Computed values

NaNCO in R3m, -1% biaxial strain in the (0001) plane / HSE06@PBE / calculated smallest direct gap: 6.146 eV
LaYRu6B4 in P6/mmm / LDA / volume: 13 Å³/atom
ZrNbN2 in P-6m2 / r2SCAN / formation energy: -1.6 eV/atom
yttrium carbide (Y$_2$C) in R-3m, +1.5% biaxial strain in the (0001) plane / r2SCAN / volume: 24 Å³/atom [lab value: unstrained Y2C (R-3m): volume 22.71 Å³/atom (diffraction)]
ordered W$_{0.625}$Mo$_{0.375}$ in R32 / r2SCAN / bulk modulus: 297 GPa
L12 ScGa3 in Pm-3m, -2.25% biaxial strain in the (111) plane, other dimensions held / r2SCAN / resistivity times mean free path, ρλ (along c): 9.094 10⁻¹⁶ Ω m² / energy relative to the unstrained cell: 11.16 meV/atom / mean in-plane stress, positive in tension: -4.774 GPa
Ru-Mo compound RuMo in P-6m2 / optB88-vdW / density of states within about 0.2 eV of the Fermi level: 0.950 states/eV per atom / mean Fermi velocity: 5.004 10⁵ m/s
lithium zirconium nitride (Li$_2$ZrN$_2$) in P-3m1 / PBEsol / calculated band gap: 1.7 eV